DFT results

According to DFT-PBEsol, rhombohedral Ti₂Fe₄PbC [R3̄m] has a D_calc of 8.960 g/cm^3, a nearest-neighbor distance averaged over all atoms of 2.143 Å, a unit cell dimension a of 4.138 Å, a unit-cell parameter c of 20.18 Å and an average nearest-neighbor distance at the 14-coordinate Pb site of 2.882 Å.
At the r²SCAN+D3(BJ)-ATM level, SrCaZrTiO6 [P-42c] (+2% uniaxial strain along [001]) (remark: doubtful) shows an electron effective mass m* of 1.34 m0.
According to DFT-PBEsol, monoclinic Zn₄SSe₃ [Cm] has an E_f of -0.7 eV per atom.
According to PBE+D3(BJ), cubic AgI [F4̄3m] (started as zinc blende) has a cell volume per atom of 34 Å^3/atom. When it is measured, the volume is 34.31 Å³/atom (diffraction).
According to DFT-PBEsol, tetragonal Ba₂ZrTiO₆ [P4/mmm] (+0.8% uniaxial strain along [110]) has a strain energy of 0.618 meV atom⁻¹ and a uniaxial stress σ (positive in tension) of 2.028 GPa.
According to WC, rhombohedral CrF₃ [R3̄c] has an orientationally averaged effective hole mass (harmonic average) of 3.134 m0 and a largest single-site spin moment (m_max) of 2.779 μB. As measured, it has an ordered moment of 3 μB (rhombohedral VF3 type, for Cr, neutron diffraction).
At the vdW-DF2 level, hexagonal LaBr₃ (-2.4% biaxial strain in the (0001) plane) shows a strain energy of 3.536 meV atom⁻¹ and an average in-plane normal stress (+ tensile, − compressive) of -0.721 GPa.
At the PET-MAD-S 1.6 (machine-learned potential) level, trigonal Si₃Ge₂Sn [P3m1] shows a GH of 38.87 GPa, a Young's modulus E in the Hill approximation of 98.24 GPa, an elastic tensor component C11 of 124.3 GPa, an elastic tensor component C12 of 43.11 GPa, an elastic tensor component C13 of 36.55 GPa and an elastic tensor component C33 of 142.6 GPa.
At the DFT-PBE level, rhombohedral Bi₂RuFeO₆ [R3] (-1.6% biaxial strain in the (0001) plane) shows a cell volume per atom of 13 Å^3/atom.
At the PET-OMAD-S (machine-learned potential) level, hexagonal TaNbN₂ [P6̄] shows a lowest ω_opt(Γ) (< 0 if imaginary) of 158.3 cm⁻¹.
According to rev-vdW-DF2, BN [Fmm2] (+2.4% biaxial strain in the (010) plane, other dimensions held) has a nearest-neighbor distance averaged over all atoms of 1.484 Å, a minimum distance from N to its nearest neighbors of 1.484 Å and a maximum first-shell bond length around nitrogen of 1.484 Å.
At the PET-OMat-S (machine-learned potential) level, monoclinic Ni₂GeSi [P2₁/m] shows a cell volume per atom of 13 Å^3/atom.
According to PW91, Cu2Al3 [Immm] (-0.8% uniaxial strain along [100]) has a mean density of states in a window of roughly ±0.2 eV centred on EF of 0.349 states/eV per atom.
According to PET-MAD-S 1.6 (machine-learned potential), Al3GaTe4 [I422] (at 3 GPa) has a cell volume per atom of 26 Å^3/atom.
According to SevenNet-0 (machine-learned potential), NaY3S3TeSe [P-6] (remark: without LO-TO splitting) has a highest Γ-point phonon frequency of 306 cm⁻¹.
At the hybrid DFT (HSE06) level, C40 CrSi₂ (+1.2% uniaxial strain along [0001]) shows a calculated band gap of 1.4 eV. Experiment gives unstrained CrSi2 (hexagonal C40, P6222) a band gap of 0.4 eV (quoted from earlier experiments).
At the DFT-PBEsol level, tetragonal CaMnIrP₂ [I4̄m2] shows a mean density of states in a window of roughly ±0.2 eV centred on EF of 0.457 states/eV per atom.
At the DFT (LDA) level, rhombohedral Al₆MoO₁₂ [R3̄] (+3.38% shear strain between [11-20] and [1-100]) (remark: doubtful) shows an orientationally averaged effective hole mass (harmonic average) of 0.992 m0.
According to r²SCAN+rVV10, monoclinic Ni₂AuAg [C2/m] (no spin) (remark: doubtful: it includes the strain energy of another functional's geometry) has a relative energy E_rel (FM-initialized state taken as zero) of 48.12 meV per Ni atom.
At the PBEsol+D3(BJ) level, trigonal Au₂Ga₂SSe₃ [P3m1] shows a mean density of states in a window of roughly ±0.2 eV centred on EF of 0.344 states/eV per atom.
According to PET-OMat-S (machine-learned potential), LuCu6Al6 [Immm] (+1.6% biaxial strain in the (001) plane) has a cell volume per atom of 15 Å^3/atom.
At the SevenNet-0 (machine-learned potential) level, monoclinic YSc₆InN₈ [C2/m] (+2.4% uniaxial strain along [001], other dimensions held) shows a strain energy of 6.180 meV atom⁻¹ and a uniaxial stress σ (positive in tension) of 6.575 GPa.
According to DFT-PBE, rhombohedral Cs₂FI [R3̄m] (at 3 GPa) has an εs of 6.
At the DFT (LDA) level, trigonal Co₅Ag₂Cu [P3m1] shows a mean density of states in a window of roughly ±0.2 eV centred on EF of 0.906 states/eV per atom, a spin polarisation in the vicinity of the Fermi level of -59.77 % and a largest single-site spin moment (m_max) of 1.622 μB.